First-principles data

When triclinic Cu2ZnTcO6 (space group P-1) is calculated with r²SCAN (remark: the magnetic order is undecided), the max. atomic moment is 0.58 μ_B, the net magnetization is 0.11 T, the absolute spin polarisation at the Fermi level is 100 % and the magnetic energy difference ΔE = E_other − EFM (lowest-energy other order) is 0.0 meV per magnetic atom.
When BiCo2F9 (space group C2) is calculated with r²SCAN+U, the max. atomic moment is 3.10 μ_B, the net magnetization is 0.00 T and the magnetic energy difference ΔE = E_other − EFM (lowest-energy other order) is -63 meV per magnetic atom.
When rhombohedral TiVO3 (space group R3c) is calculated with r²SCAN+U, the max. atomic moment is 1.96 μ_B, the net magnetization is 0.00 T and the magnetic energy difference ΔE = E_other − EFM (lowest-energy other order) is -57.9 meV per magnetic atom.
We ran r²SCAN on monoclinic Sr2Co2O5 (space group Cc) and found that its max. atomic moment is 2.84 μ_B and its net magnetization is 0.77 T. In experiments on SrCoO2.5 (Ima2), the ordered moment is 3.12 μB (for Co, give or take 0.13, the larger of two, on the octahedral site, at 10 K, by neutron diffraction, on a powder).
When Eu4H3Cl5 (space group P-42m) is calculated with r²SCAN, the max. atomic moment is 6.74 μ_B, the net magnetization is 1.31 T and the magnetic energy difference ΔE = E_other − EFM (lowest-energy other order) is 1 meV per magnetic atom.
We ran PBE on CeCo5As3 (space group Cmcm) and found that its max. atomic moment is 0.55 μ_B, its net magnetization is 0.01 T, its absolute spin polarisation at the Fermi level is 40 % and its magnetic energy difference ΔE = E_other − EFM (lowest-energy other order) is 0.0 meV per magnetic atom.
When GdAl2 (space group P63/mmc) is calculated with PBE, the max. atomic moment is 7.15 μ_B, the net magnetization is 1.38 T, the absolute spin polarisation at the Fermi level is 30 % and the magnetic energy difference ΔE = E_other − EFM (lowest-energy other order) is 4 meV per magnetic atom. In the lab, GdAl2 (Fd-3m) shows a saturation moment per atom of 2.37 μB.
We ran r²SCAN+U on Mn2FeF6 (space group Cmmm) and found that its max. atomic moment is 4.25 μ_B, its net magnetization is 0.10 T and its magnetic energy difference ΔE = E_other − EFM (lowest-energy other order) is -20 meV per magnetic atom.
When Cs3FeO4 (space group Fmm2) is calculated with r²SCAN+U, the max. atomic moment is 2.32 μ_B, the net magnetization is 0.00 T and the magnetic energy difference ΔE = E_other − EFM (lowest-energy other order) is -1 meV per magnetic atom.
We ran r²SCAN+rVV10 on rhombohedral Ac4S3F2 (space group R-3m) and found that its max. atomic moment is 0.03 μ_B, its net magnetization is 0.03 T, its absolute spin polarisation at the Fermi level is 0.0 % and its magnetic energy difference ΔE = E_other − EFM (lowest-energy other order) is 16.1 meV per magnetic atom.
We ran r²SCAN+U on Fe2Nb2O7 (space group Imm2) and found that its max. atomic moment is 3.36 μ_B, its net magnetization is 0.00 T and its magnetic energy difference ΔE = E_other − EFM (lowest-energy other order) is -55 meV per magnetic atom.
When rhombohedral Hg3FeSe4 (space group R3m) is calculated with r²SCAN, the max. atomic moment is 3.35 μ_B, the net magnetization is 0.00 T and the absolute spin polarisation at the Fermi level is 0.0 %.
We ran r²SCAN+U on monoclinic RbMn6As7O24 (space group P21/m) and found that its max. atomic moment is 4.25 μ_B, its net magnetization is 0.00 T and its magnetic energy difference ΔE = E_other − EFM (lowest-energy other order) is -5 meV per magnetic atom.
We ran r²SCAN on FeMo(SO4)3 (space group R3) and found that its max. atomic moment is 3.91 μ_B, its net magnetization is 0.10 T and its magnetic energy difference ΔE = E_other − EFM (lowest-energy other order) is -82 meV per magnetic atom.
We ran r²SCAN on TiTaCo4Al2 (space group R-3m) and found that its max. atomic moment is 1.03 μ_B, its net magnetization is 0.35 T, its absolute spin polarisation at the Fermi level is 100 % and its magnetic energy difference ΔE = E_other − EFM (lowest-energy other order) is 45.9 meV per magnetic atom.
When Mn4Fe6C (space group Cmmm) is calculated with r²SCAN, the max. atomic moment is 3.05 μ_B, the net magnetization is 2.49 T, the absolute spin polarisation at the Fermi level is 56 % and the magnetic energy difference ΔE = E_other − EFM (lowest-energy other order) is 11 meV per magnetic atom.
When monoclinic MnO2H (space group C2/m) is calculated with r²SCAN, the max. atomic moment is 3.25 μ_B, the net magnetization is 0.00 T and the magnetic energy difference ΔE = E_other − EFM (lowest-energy other order) is -60 meV per magnetic atom.
When Mn2F7 (space group P-1) is calculated with r²SCAN+rVV10, the max. atomic moment is 2.99 μ_B, the net magnetization is 0.00 T and the magnetic energy difference ΔE = E_other − EFM (lowest-energy other order) is -2 meV per magnetic atom.
We ran r²SCAN+U on triclinic CuMn2F6 (space group P-1) and found that its max. atomic moment is 4.25 μ_B, its net magnetization is 0.41 T and its magnetic energy difference ΔE = E_other − EFM (lowest-energy other order) is -50 meV per magnetic atom.
When monoclinic WMoCl6 (space group C2) is calculated with r²SCAN+U, the max. atomic moment is 2.14 μ_B and the net magnetization is 0.00 T.
When trigonal Cd2MnI6 (space group P-31m) is calculated with r²SCAN+rVV10, the max. atomic moment is 4.56 μ_B, the net magnetization is 0.00 T and the magnetic energy difference ΔE = E_other − EFM (lowest-energy other order) is -2 meV per magnetic atom.
When BaCoFe6O11 (space group R-3m) is calculated with r²SCAN+U, the max. atomic moment is 3.93 μ_B, the net magnetization is 0.37 T and the magnetic energy difference ΔE = E_other − EFM (lowest-energy other order) is -191 meV per magnetic atom. In experiments on it, the saturation magnetisation is 0.23 T (Y-type hexagonal ferrite (Co2Y), 298 K).
When triclinic Cs3MnO3 (space group P-1) is calculated with r²SCAN, the max. atomic moment is 2.99 μ_B, the net magnetization is 0.00 T and the magnetic energy difference ΔE = E_other − EFM (lowest-energy other order) is -42 meV per magnetic atom.
When tetragonal Ba2NbMoO6 (space group P42/mmc) is calculated with r²SCAN+U, the max. atomic moment is 1.52 μ_B, the net magnetization is 0.00 T and the magnetic energy difference ΔE = E_other − EFM (lowest-energy other order) is -208 meV per magnetic atom.
When NaEuPO4 (space group P3m1) is calculated with r²SCAN+rVV10 (remark: the magnetic order is undecided), the max. atomic moment is 6.82 μ_B, the net magnetization is 0.93 T and the magnetic energy difference ΔE = E_other − EFM (lowest-energy other order) is 1 meV per magnetic atom.
When monoclinic Sr2Mn3O8 (space group C2/m) is calculated with r²SCAN+U (remark: the magnetic order is undecided), the max. atomic moment is 2.66 μ_B, the net magnetization is 0.64 T and the magnetic energy difference ΔE = E_other − EFM (lowest-energy other order) is 0.0 meV per magnetic atom.
When monoclinic KFeTi2Se5 (space group P21/m) is calculated with r²SCAN, the max. atomic moment is 3.34 μ_B, the net magnetization is 0.00 T, the absolute spin polarisation at the Fermi level is 0.0 % and the magnetic energy difference ΔE = E_other − EFM (lowest-energy other order) is -17 meV per magnetic atom.
When rhombohedral Pb7Mn2O11 (space group R3) is calculated with r²SCAN+U, the max. atomic moment is 2.63 μ_B, the net magnetization is 0.00 T and the magnetic energy difference ΔE = E_other − EFM (lowest-energy other order) is -35 meV per magnetic atom.
When cubic U2Rh6B (space group Fm-3m) is calculated with r²SCAN, the max. atomic moment is 1.64 μ_B, the net magnetization is 0.15 T, the absolute spin polarisation at the Fermi level is 78 % and the magnetic energy difference ΔE = E_other − EFM (lowest-energy other order) is 64 meV per magnetic atom.
When LaFeAsN (space group P4/nmm) is calculated with r²SCAN, the max. atomic moment is 2.99 μ_B, the net magnetization is 0.00 T, the absolute spin polarisation at the Fermi level is 0.0 % and the magnetic energy difference ΔE = E_other − EFM (lowest-energy other order) is -270.9 meV per magnetic atom.
When Rb2LiMnCl6 (space group I4/mmm) is calculated with r²SCAN+U+rVV10, the max. atomic moment is 3.79 μ_B, the net magnetization is 0.19 T and the magnetic energy difference ΔE = E_other − EFM (lowest-energy other order) is 8 meV per magnetic atom.
When tetragonal Na5NiO2S (space group P4/mmm) is calculated with r²SCAN, the max. atomic moment is 0.84 μ_B, the net magnetization is 0.00 T and the magnetic energy difference ΔE = E_other − EFM (lowest-energy other order) is -1 meV per magnetic atom.